| Formula | Space group | System | experiment | Functional | Remark | Result |
|---|---|---|---|---|---|---|
| C8H6I4 | P-1 | at 4.5 GPa | - | SCAN | - | calculated smallest direct gap 2.534 eV |
| KLiWO4 | I-4 | - | - | hybrid DFT (HSE06) | - | calculated smallest direct gap 6.437 eV |
| monoclinic Al₃Ga₂BAs₆ | Cm | +2.4% (010) biaxial strain | - | AM05 | - | calculated smallest direct gap 0.427 eV |
| tetragonal ordered Sn₀.₅Ge₀.₂₅Si₀.₂₅ | I4̄2d | - | - | hybrid DFT (HSE06) | - | calculated smallest direct gap 0.608 eV |
| monoclinic AlCsSe₂ | C2/c | - | - | hybrid DFT (HSE06) | - | calculated smallest direct gap 3.771 eV; G_H 6.55 GPa; Hill Young's modulus E_H 16.82 GPa; polycrystalline Poisson's ratio ν (Hill average) 0.283; speed of sound (longitudinal, polycrystalline) 2.417 km/s; isotropic aggregate V_S 1.329 km/s |
| KBrCl6 | C2/m | +4.5% shear strain between [100] and [010] | - | hybrid DFT (HSE06) | doubtful: the step to a band edge, which was taken from another method's bands, may not hold here | calculated smallest direct gap 3.112 eV |
| monoclinic PtNiCs₄Se₄ | Cm | - | - | GW (G0W0 from r²SCAN) | - | calculated smallest direct gap 1.885 eV |
| monoclinic HgAg₂SiSe₃Te | Cm | biaxially strained by +1.5% in the (010) plane, cell otherwise fixed | - | HSE12s | - | calculated smallest direct gap 0.881 eV |
| La2Te2S | R-3m | -1.5% biaxial strain in the (0001) plane | - | HSE06+D3 | - | calculated smallest direct gap 1.778 eV; hole effective mass m_h* harmonically averaged over directions 0.554 m₀; E_strained − E_unstrained 3.514 meV per atom; mean in-plane stress (negative in compression) -1.019 GPa |
| monoclinic Au₂SiSe₃ | Cc | - | - | hybrid DFT (HSE06) | - | calculated smallest direct gap 1.957 eV; hole effective mass m_h* harmonically averaged over directions 0.580 m₀ |
| half-Heusler TiNiSn | F-43m | - | - | DFT (PBEsol) | - | calculated smallest direct gap 1.188 eV |
| monoclinic TaYSr₂O₆ | P2₁/c | - | band gap = 4.7 eV (powder, diffuse reflectance) | DSH | - | calculated smallest direct gap 6.660 eV |